We ran PBEsol on smithsonite (zinc carbonate) (biaxially strained by +1% in the (0001) plane) and found that its static dielectric constant is 10.3. In experiments on unstrained ZnCO3 (R-3c), the static permittivity is 9.58 (powder, coaxial line at 900 MHz).
When a 2D form of Ge2PBr (under an in-plane biaxial strain of +1%) is calculated with PBEsol, the lowest optical phonon at the zone centre (negative if imaginary) is 41.48 cm⁻¹.
We ran TPSS on TaWCN [R3m] (under uniaxial strain of +3% in the [0001] direction) and found that its density of states within about 0.2 eV of the Fermi level is 0.298 states/eV per atom and its mean Fermi velocity is 6.808 10⁵ m/s.
When BaSrRuTiO6 [F-43m] is calculated with PBE, the formation energy is -2.46 eV per atom.
When molybdenum mononitride (MoN) [P6_3/mmc] (biaxially strained by +1% in the (0001) plane) is calculated with MACE-MPA-0 (machine-learned potential) (remark: without LO-TO splitting), the highest zone-center phonon is 613 cm⁻¹.
When Sc3BBi [Pm-3m] is calculated with PBEsol, the lowest optical phonon at the zone centre (negative if imaginary) is 112.5 cm⁻¹.
When Al2SeS [P-6m2] is calculated with r2SCAN+D3(BJ), the hole mass (harmonic mean over directions) is 0.540 m_e.
When SiGe [R-3m] (+2% biaxial strain in the (0001) plane, other dimensions held) is calculated with PBE, the lowest optical phonon at the zone centre (negative if imaginary) is 86.36 cm⁻¹.
We ran MS2 on manganese selenide (MnSe) [P6_3/mmc] (remark: not the ground state) and found that its magnetic moment is 2.37 μB per atom.
We ran PBE on Pb5Hf4ZrO15 [Cmm2] and found that its hole mass (harmonic mean over directions) is 0.621 m_e.
When Zn3CSe [R32] is calculated with LDA, the calculated band gap is 0.94 eV.
We ran LDA on Ag3SbO3 [I-43m] (remark: doubtful: so small a gap may close between the k-points) and found that its calculated band gap is 0.02 eV.
When Ag5Ti2F13 [C2/m] (+1% biaxial strain in the (001) plane) is calculated with RPBE (remark: doubtful), the electron effective mass is 2.98 electron masses.
We ran Tersoff (force field) on Si [C2/m] (+3.6% uniaxial strain along [100]) (remark: without LO-TO splitting) and found that its highest zone-center phonon is 606 cm⁻¹. In the lab, unstrained Si (diamond cubic, Fd-3m) shows a highest zone-centre phonon of 520 cm⁻¹ (single crystal, micro-Raman).
When cinnabar-type mercury selenide [P3_221] (biaxially strained by +0.75% in the (0001) plane) is calculated with GW (G0W0 from PBE), the calculated smallest direct gap is 1.233 eV. In the lab, unstrained HgSe (F-43m) shows a band gap of 0.0 eV (zero-gap material).
We ran PBE on Ga3AlP2Sb2 [Amm2] and found that its volume is 25.2 Å³ per atom.
When BC8 germanium (biaxially strained by -3% in the (111) plane) is calculated with rev-vdW-DF2, the density of states within about 0.2 eV of the Fermi level is 0.215 states/eV per atom, the energy relative to the unstrained cell is 15.05 meV/atom and the mean in-plane stress, positive in tension is -3.692 GPa.
We ran PBEsol on Au2AgSn2 [P3m1] and found that its formation energy is -0.08 eV per atom.
We ran PBEsol on HfZrC2O8 [I-4m2] and found that its electron effective mass is 1.68 electron masses.
We ran PBEsol on cesium dibromochloride (CsBr2Cl) [P4/mmm] and found that its volume is 46.0 Å³ per atom.
When GaSb [F-43m] (on the lattice of InSb) is calculated with PET-MAD-S 1.6+D3(BJ) (machine-learned potential) (remark: without LO-TO splitting), the highest zone-center phonon is 176 cm⁻¹. As measured, unstrained GaSb (zinc blende, F-43m) has a highest zone-centre phonon of 225.6 cm⁻¹ (Raman scattering).
When Sn7Si [P3m1] is calculated with PBE, the density is 5.172 g/cm³, the mean distance to the nearest neighbour is 2.778 Å, the lattice constant a is 4.596 Å, the lattice constant c is 15.08 Å and the mean distance from the Sn site to its 4 nearest neighbours is 2.834 Å.
When Cs3Mn2F9 [P63/mmc] is calculated with PBE+U, the largest spin moment on one atom is 3.960 μB.
When KTlCr2F6 [Fm-3m] (ε_biax = +3% in the (001) plane, all other strains zero) is calculated with AM05, the magnetic moment is 0.80 μB per atom.
When CuPt-ordered In2PAs is calculated with optB86b-vdW, the volume is 27.4 Å³ per atom.
We ran GW (G0W0 from PBEsol) on InAlP2 [P-4m2] and found that its calculated smallest direct gap is 2.391 eV. As measured, In0.5Al0.5P (zincblende random alloy, F-43m) has a smallest direct gap of 2.6 eV (film, low-temperature optical absorption).
We ran EAM (force field) on Fe2CoPt3Ni2 [Pmmm] and found that its shear modulus (Hill average) is 46.16 GPa, its Young's modulus (Hill average) is 128.3 GPa, its Poisson's ratio (Hill average) is 0.390, its longitudinal speed of sound in a polycrystal is 4.146 km/s, its transverse speed of sound in a polycrystal is 1.764 km/s and its elastic Debye temperature is 257.7 K.
We ran SCAN on LiLaRu2O6 [P4/mmm] (at 20 GPa) and found that its calculated band gap is 0.00 eV.
We ran PBEsol on PbTiO2Te [I4mm] (at a pressure of 20 GPa) and found that its volume is 14.6 Å³ per atom.
We ran LDA on Sc2InGaO6 [R3] (biaxially strained by +1.5% in the (0001) plane) (remark: doubtful) and found that its hole mass (harmonic mean over directions) is 2.454 m_e.
When inverse perovskite Sm3InN (under uniaxial strain of +0.75% in the [001] direction) is calculated with PET-OMat-S (machine-learned potential), the volume is 24.4 Å³ per atom. As measured, unstrained Sm3InN (Pm-3m) has a volume of 23.64 Å³/atom (diffraction).
We ran PBEsol on KLiTaNbO6 [R3] and found that its electron effective mass is 1.17 electron masses.